{"compound": "GaN", "method": "PBEsol", "computed electronic band gap [eV]": 1.91, "experiment": "band gap 3.51 eV (wurtzite, 2 K)"}
{"compound": "Cd4SSeTe2", "space_group": "Pmm2", "method": "HSE06", "computed electronic band gap [eV]": 0.00}
{"compound": "InAuMn2", "space_group": "P4/mmm", "method": "LDA", "computed electronic band gap [eV]": 0.00}
{"compound": "Ba3SnTa2O9", "space_group": "P-3m1", "method": "r2SCAN", "computed electronic band gap [eV]": 1.72}
{"compound": "Bi2AgS3Br", "space_group": "P21/m", "method": "PBEsol", "computed electronic band gap [eV]": 0.58}
{"compound": "MnZnS2", "space_group": "Cm", "method": "HSE06", "computed electronic band gap [eV]": 3.21}
{"compound": "AlBP2", "space_group": "P1", "system": "Cm order", "method": "HSE06@PBE", "computed electronic band gap [eV]": 1.23}
{"compound": "Ga6TeSe2S3", "system": "sheet, -1.6% uniaxial strain along a shortest lattice vector", "method": "HSE06@PBE", "computed electronic band gap [eV]": 2.66}
{"compound": "GaBP2", "space_group": "R3m", "system": "+1.6% biaxial strain in the (0001) plane", "method": "PBEsol+D3(BJ)", "computed electronic band gap [eV]": 0.38}
{"compound": "ZrZn4P2Sb2", "space_group": "P4/mmm", "method": "LDA", "computed electronic band gap [eV]": 0.00}
{"compound": "ZrTaSi2", "space_group": "R-3m", "system": "+2% biaxial strain in the (0001) plane, other dimensions held", "method": "WC", "computed electronic band gap [eV]": 0.00}
{"compound": "wurtzite SnC", "space_group": "P63mc", "method": "LDA", "computed electronic band gap [eV]": 0.86}
{"compound": "ZnCd3Te2Se2", "space_group": "Cmm2", "system": "-0.75% uniaxial strain along [010]", "method": "B3LYP", "computed electronic band gap [eV]": 1.92}
{"compound": "Al4PSb2As", "space_group": "Pmm2", "system": "at 4 GPa", "method": "LDA", "computed electronic band gap [eV]": 0.56}
{"compound": "tetragonal BaTiO3", "space_group": "P4mm", "system": "+1.2% uniaxial strain along [110]", "method": "HSEsol", "computed electronic band gap [eV]": 3.18, "experiment": "unstrained BaTiO3 (P4mm): band gap 3.25 eV"}
{"compound": "ZnCd2MgTe4", "space_group": "Cm", "method": "PBEsol", "computed electronic band gap [eV]": 1.03}
{"compound": "MoW3S8", "space_group": "P-6m2", "method": "GFN1-xTB (tight binding)", "computed electronic band gap [eV]": 0.81, "experiment": "Mo0.25W0.75S2 (alloy, P63/mmc): band gap 2.27 eV (1 layer, 300 K, scanning tunnelling spectroscopy)"}
{"compound": "ilmenite-type MgSnO3", "space_group": "R-3", "system": "at 2.5 GPa", "method": "GLLB-SC", "computed electronic band gap [eV]": 5.49, "experiment": "MgSnO3 (phase not stated): optical gap 3.38 eV (film, direct allowed, spray-deposited from 1:1 Mg:Sn solution, annealed at 500 C, Tauc plot)"}
{"compound": "InAl3As2P2", "space_group": "C2", "method": "r²SCAN+D3(BJ)", "computed electronic band gap [eV]": 1.89}
{"compound": "AlGa3In2P6", "space_group": "P3m1", "method": "PBE", "computed electronic band gap [eV]": 0.73}
{"compound": "Zn3SSeTe", "space_group": "P3m1", "method": "PBE", "computed electronic band gap [eV]": 0.32}
{"compound": "Zr2SiN4", "space_group": "Pm", "method": "PBEsol", "computed electronic band gap [eV]": 1.81}
{"compound": "WTiYbO6", "space_group": "P4mm", "method": "PBEsol", "remark": "doubtful", "computed electronic band gap [eV]": 0.00}
{"compound": "HfSnO4", "space_group": "I41/a", "method": "HSE06@PBE", "computed electronic band gap [eV]": 4.54}
{"compound": "Sn2CaSrO6", "space_group": "Fm-3m", "method": "HSE06", "computed electronic band gap [eV]": 3.39}
{"compound": "ZrSSe", "system": "free-standing 2D crystal", "method": "HSE06@PBE", "computed electronic band gap [eV]": 1.51}
{"compound": "GaAlO3", "space_group": "Pnma", "system": "on the lattice of ScGaO3", "method": "r2SCAN", "computed electronic band gap [eV]": 2.49, "experiment": "GaAlO3 (alloy, R-3c): band gap 6.45 eV (film, XPS energy-loss onset)"}
{"compound": "Al2GaScO6", "space_group": "R3", "method": "PBEsol", "computed electronic band gap [eV]": 4.66}
{"compound": "AlGaIn2O6", "space_group": "Cm", "system": "+2% biaxial strain in the (001) plane", "method": "PBE", "computed electronic band gap [eV]": 1.41}
{"compound": "PtHfSi", "space_group": "Pnma", "system": "+3.6% biaxial strain in the (001) plane", "method": "revTPSS", "computed electronic band gap [eV]": 0.00}
{"compound": "Hf2ZrSr3O9", "space_group": "P4/mmm", "system": "-3% biaxial strain in the (001) plane", "method": "PBE0@PBE", "computed electronic band gap [eV]": 6.10}
{"compound": "GeSi4C5", "space_group": "I-4", "method": "HSE06", "computed electronic band gap [eV]": 2.35}